At the PBE level, a (100) film of Fe2Co5 (about 8 Å thick ({310} on the underlying cubic axes), with Ti for the outermost Fe) (remark: doubtful) shows an E_vac − E_F of 3.98 eV.
At the PBEsol level, orthorhombic La1 Mn1 Si2(001) (space group Cmcm, No. 63) (6.0 Å slab) shows an E_vac − E_F of 3.64 eV.
According to PBEsol, orthorhombic Ge1 Ni4 Si1(100) (space group Pmn21, No. 31) (3.7 Å slab) has an E_vac − E_F of 4.82 eV.
According to PBEsol, monoclinic Co1 Ru1 Si2(001) (space group P21, No. 4) (13.7 Å slab) has an E_vac − E_F of 4.60 eV.
At the PBE level, orthorhombic Mo1 N2 W1(100) (space group Imm2, No. 44) (4.3 Å slab) shows an E_vac − E_F of 4.24 eV.
In the lab, HfC (Fm-3m) shows a work function of 4.63 eV. At the WC level, rock-salt HfC(110) (4.9 Å slab) shows an E_vac − E_F of 3.67 eV.
Experiment gives Eu1 Te1 (Fm-3m) a work function of 3.6 eV. At the PBEsol level, cubic Eu1 Te1(001) (space group Fm-3m, No. 225) (9.6 Å slab) shows an E_vac − E_F of 3.04 eV.
According to PBEsol, the (100) surface of CoFe (space group Cmmm) (6.9 Å film) has an E_vac − E_F of 4.17 eV.
At the PBE level, tetragonal La1 Ni2 Si1 Sn1(100) (space group I4mm, No. 107) (6.4 Å slab) shows an E_vac − E_F of 3.60 eV.
According to PBEsol, orthorhombic Hf1 Si2 Ti1(100) (space group Pmn21, No. 31) (3.7 Å slab) has an E_vac − E_F of 4.21 eV.
According to PBE, orthorhombic Co1 Ge1 Ni1 Si1(010) (space group Pmc21, No. 26) (11.6 Å slab) has an E_vac − E_F of 4.00 eV.
Measurements on Cu (phase not stated) find a work function of 4.65 eV (clean surface in vacuum). According to PW91, 4H-Cu(0001) (space group P63/mmc, No. 194) (14.5 Å slab) has an E_vac − E_F of 4.85 eV.
According to r2SCAN, orthorhombic As2 Ba3 La1(100) (space group Immm, No. 71) (7.0 Å slab) has an E_vac − E_F of 2.35 eV.
At the rev-vdW-DF2 level, a free-standing 2D crystal of 1T-CoTe2 (2L) shows an E_vac − E_F of 5.04 eV.
According to r2SCAN, monoclinic As4 Hf1 Mo1(010) (space group Cm, No. 8) (8.4 Å slab) has an E_vac − E_F of 4.52 eV.
At the WC level, a free-standing 2D crystal of Nb2 S1 Te3 shows an E_vac − E_F of 5.05 eV.
According to revPBE, trigonal Al2 C2 Ti1 V3(11-20) (space group P3m1, No. 156) (4.4 Å slab) has an E_vac − E_F of 3.48 eV.
According to WC, a (001)-oriented slab of Nb1 Si4 W1 (~12 Å thick, outermost Si replaced by Ge) has an E_vac − E_F of 4.21 eV.
According to r2SCAN, tetragonal B2 C1 Lu1 Ni2(100) (space group I4/mmm, No. 139) (3.5 Å slab) has an E_vac − E_F of 4.58 eV.
According to r2SCAN, the (101) surface of KFe2As2 (space group I4/mmm) (7.2 Å film) (remark: doubtful) has an E_vac − E_F of 3.86 eV.
In experiments on the (110) surface of NiAl (Pm-3m), the work function is 4.81 eV (CsCl structure (B2), (110) face, photoemission low-energy cutoff). At the PBEsol level, B2 NiAl(110) (12.3 Å slab) shows an E_vac − E_F of 4.86 eV.
At the PBE level, the (110) surface of ScTaGe4 (space group F222) (4.5 Å film) shows an E_vac − E_F of 4.13 eV.
According to PW91, monoclinic Au1 Pt3(001) (space group C2/c, No. 15) (6.9 Å slab) has an E_vac − E_F of 5.76 eV.
According to PBE, orthorhombic Au3 Bi1(001) (space group Pmmn, No. 59) (12.3 Å slab) has an E_vac − E_F of 4.12 eV.